At the r2SCAN level, a NiRh(100) slab (#141) (5.4 Å film) (remark: doubtful) shows a net moment of 0.84 μB per atom.
At the BLYP level, Pb at the Al position (Pb_Al) (next to 6 Al, 2 Cu, 4 Ni and 2 Pt) in Al6Cu3Ni2Pt (#42) (1 in 12) shows a density of states within about 0.4 eV of the Fermi level of 0.261 states/eV per atom.
At the PBEsol level, a RaAs2O6(11-20) slab (#162) (9.9 Å film) (remark: doubtful: the cell isn't fully relaxed) shows an electron affinity of 3.96 eV.
At the r2SCAN level, Cu at the Pt position (Cu_Pt) in AlGaPt2Sr (#119) (1 in 10) shows a substitution energy of 1.82 eV.
At the r2SCAN+SOC level, a RhMo2Ta3(010) slab (#65) (6.7 Å film) shows a density of states within about 0.2 eV of the Fermi level of 0.958 states/eV per atom.
According to r2SCAN+D3(BJ), ordered In0.75Ga0.25Te0.25Se0.5S0.25 (#6) has a hole mass (harmonic mean over directions) of 0.271 m_e, a shear modulus (Hill average) of 15.36 GPa, a Young's modulus (Hill average) of 38.93 GPa, an energy of mixing from In4TeSe2S and Ga4TeSe2S in the Pm structure of -0.239 meV/atom and a Poisson's ratio (Hill average) of 0.267.
According to WC, Au4Ni (#87) has a density of states within about 0.2 eV of the Fermi level of 0.495 states/eV per atom.
At the r2SCAN+D3(BJ) level, PdVTe4 (#8) shows an energy of formation of -0.35 eV per atom.
According to BEEF-vdW, the (010) surface of alpha-Rb2Te (Pnma) (11.0 Å film) (remark: doubtful: it includes the strain energy of another functional's geometry) has a surface energy of 0.25 J/m².
At the HSEsol level, P at the S position (P_S) (site 1 of 3) in Pt3TeS3Se2 (#156) (1 in 12) shows a density of states within about 0.4 eV of the Fermi level of 0.097 states/eV per atom.
According to SCAN+rVV10, neutral Mg on the Zn site (Mg_Zn) in ordered Mg0.875Zn0.125 (#187) (48-atom cell) (remark: doubtful) has a density of states within about 0.4 eV of the Fermi level of 0.318 states/eV per atom.
According to PBEsol, a LaAsS(010) slab (#62) (7.9 Å film) has an ionization potential of 4.30 eV.
At the BEEF-vdW level, neutral Ga on the Al site (Ga_Al) in Al2Ga3ScN6 (#115) (48-atom cell) shows a calculated widest gap near the Fermi level of 2.467 eV and a calculated gap between filled and empty levels of 2.467 eV.
At the r2SCAN level, a (110) film of Ta4WMo (about 9 Å thick, with Cr for the outermost W) shows a net moment of 0.11 μB per atom.
According to r2SCAN+SOC, FrCrSe2 (R3m) has a mean electron mass of 0.43 electron masses.
According to HSE06, Te substituting for At in Fr2LiYAt6 (I4/mmm) (1 in 18) (remark: doubtful) has a substitution energy of 2.07 eV.
According to TM, a neutral Zn vacancy (V_Zn) in Zn3Zr (#221) (32-atom cell, Zr-rich) (remark: doubtful: it includes the strain energy of another functional's geometry) has a defect formation energy of 1.54 eV.
According to HSE06+D3(BJ), S at the Se position (S_Se) in skippenite (Bi2Se2Te) (1 in 14) has a calculated widest gap near the Fermi level of 1.191 eV and a calculated gap between filled and empty levels of 1.191 eV. Measurements on undoped Bi2Se2Te (alloy, R-3m) find a band gap of 0.25 eV (ARPES at 10-80 K).
According to optB88-vdW, a neutral Pt vacancy (13-fold site) in Pt2PdGe (Fmmm) (32-atom cell, from the pure elements) (remark: doubtful: it includes the strain energy of another functional's geometry) has a defect formation energy of 0.28 eV.
According to HSE06, a bismuth oxyselenide(001) slab (#15) (5.7 Å film) has a mean distance to the nearest neighbour of 2.187 Å, a distance between the film's outermost nuclei of 4.932 Å and a shortest distance between two atoms of 2.045 Å.
According to HSE06, Mn substituting for Si in Zn2SiO4-V (Imma) (1 in 4) (remark: doubtful) has a calculated widest gap near the Fermi level of 2.145 eV. In the lab, undoped Zn2SiO4 (willemite, R-3) shows a band gap of 5.4 eV.
According to PBEsol, a (100) film of Sc2Pt5Zn (about 8 Å thick (on the ordered crystal's own axes), with Ir for the outermost Pt) has a mean distance to the nearest neighbour of 2.611 Å, a height between the outermost atoms of 7.624 Å and a distance from a replaced site to the nearest atom of the rest of the film of 2.498 Å.
According to mBEEF, a sheet of InLuI6 (#5) (1 layer) has an ionization potential of 7.03 eV.
At the MACE-MPA-0 (machine-learned potential) level, the (11-20) surface of Sc4PtNi3 (R-3m) (8.9 Å film) shows a surface energy of 1.10 J/m².